r2SCAN with HSE06 band edges gives Nd on the Mg site (Nd_Mg) in Mg2GaSbN4 (space group #31) (host decomposition products as atomic reservoirs) a formation energy in the +1 charge state with the Fermi level at the valence band maximum of -0.18 eV and a formation energy in the 0 charge state with the Fermi level at the valence band maximum of 2.42 eV.

r2SCAN meta-GGA gives the (130) surface of BaYCuS3 (space group Cmcm) (ending in Cu over Ba, from the bulk band edges) an EA of 2.61 eV.

r2SCAN meta-GGA predicts that Ba and Nb on each other's sites in BaNb2O6 (space group Pbam) (charge: 0) (remark: ends as another defect, in which an exchanged atom lies far from the site that it was given) has an energy cost of swapping two nearby atoms of 5.51 eV.

r2SCAN+rVV10 with HSE06 band edges gives a Sb antisite on the Al site (Sb_Al) in Al2SbAs (space group #115) a ZPL for capture of a valence-band hole (initial charge state 0) of 0.89 eV, an E_rel (h⁺ capture at q = 0) of 0.18 eV, a mean phonon energy Eph for capture of a hole by the 0 charge state of 25 meV, a Huang–Rhys factor (lower bound) for hole capture in the 0 charge state of 7.1, a classical barrier ΔEb for non-radiative hole capture in the 0 charge state of 0.72 eV and an emission maximum assuming radiative hole capture by a center of charge 0 of 0.71 eV.

r2SCAN meta-GGA predicts that the (010) surface of Mg2ZnS3 (space group Cc) (ending in MgZnS2 over Mg2S2) has an outward shift δz of outer S atoms with respect to mid-slab of 0.08 Å, an outward shift δz of outer Mg atoms with respect to mid-slab of -0.31 Å and an outward shift δz of outer Zn atoms with respect to mid-slab of -0.45 Å.

r2SCAN+rVV10 with HSE06 band edges gives interstitial Pd (Pd_i) in indium phosphide (InP) (optimal growth conditions for forming the defect) (remark: further charges may be stable) a defect formation energy with EF halfway between the VBM and CBM of 1.63 eV.

r2SCAN with HSE06 band edges predicts that a Ti antisite on the Li site (Ti_Li) in cesium lithium titanium oxide (Cs3LiTi7O16) (space group #1) (remark: further charges may be stable) has a ZPL for capture of a valence-band hole (initial charge state +2) of 3.64 eV, an E_rel (h⁺ capture at q = +2) of 0.92 eV, a mean phonon energy Eph for capture of a hole by the +2 charge state of 82 meV, a Huang–Rhys factor (lower bound) for hole capture in the +2 charge state of 11.2, a classical barrier ΔEb for non-radiative hole capture in the +2 charge state of 2.02 eV and an emission maximum assuming radiative hole capture by a center of charge +2 of 2.73 eV.

r2SCAN meta-GGA gives the (001) surface of CuMnCrO4 (space group Imma) (ending in 2 O over 2 Cr, from the bulk band edges) an ionization energy of 4.84 eV.

r2SCAN meta-GGA predicts that Si and Ta on each other's sites in C40 TaSi2 (space group P6222) (charge: 0) has an energy cost of swapping two nearby atoms of 4.89 eV.

r2SCAN with HSE06 band edges gives a N vacancy defect (Vac_N) in Ho2Si4CN6 (space group #14) (Wyck. 4e, frac. coords [0.26, 0.53, 0.78]) (remark: further charges may be stable; 4f levels left out) an E(3+/+) - E_VBM of 1.07 eV, an E_CBM - E(3+/+) of 3.35 eV, an E(+/0) - E_VBM of 3.52 eV, an E_CBM - E(+/0) of 0.90 eV, an E(0/-) - E_VBM of 3.54 eV and an E_CBM - E(0/-) of 0.88 eV.

RPA+ on r2SCAN's orbitals gives K migration by the interstitial mechanism in HfO2 (polar orthorhombic, charge +1) (remark: this method missed its lab check) a migration barrier along [1 0 0] of 1.66 eV.

r2SCAN+rVV10 predicts that the (0001) surface of InIrSe3 (space group R-3) (ending in half a plane of In over 3 Se) has an outward shift δz of outer In atoms with respect to mid-slab of -0.06 Å.

r2SCAN meta-GGA predicts that the (20-1) surface of Ca3Ag3Al intermetallic (space group #12) (terminated by Ca over Ca and Ag) has a surface energy γ of 0.59 J/m^2.

Experimentally, CuV2O6 (P-1) has an ordered moment of 0.72 μB (triclinic, for Cu, 0 K, powder neutron diffraction with NMR extrapolation). r2SCAN meta-GGA predicts that copper vanadium oxide (CuV2O6) (space group #2) has a site-resolved magnetic moment (Cu) of 0.65 Bohr magnetons.

DD-RSH-CAM predicts that the F self-interstitial (F_i) in LiAsF6 (space group #148) has an E(+/0) - E_VBM of 2.77 eV, an E_CBM - E(+/0) of 10.78 eV, an E(0/-) - E_VBM of 9.07 eV and an E_CBM - E(0/-) of 4.48 eV.

r2SCAN with HSE06 band edges gives interstitial H (H_i) in scandium selenide (ScSe2) (space group #12) (optimal growth conditions for forming the defect) a formation energy in the +1 charge state with the Fermi level at the valence band maximum of 0.90 eV and a formation energy in the 0 charge state with the Fermi level at the valence band maximum of 1.78 eV.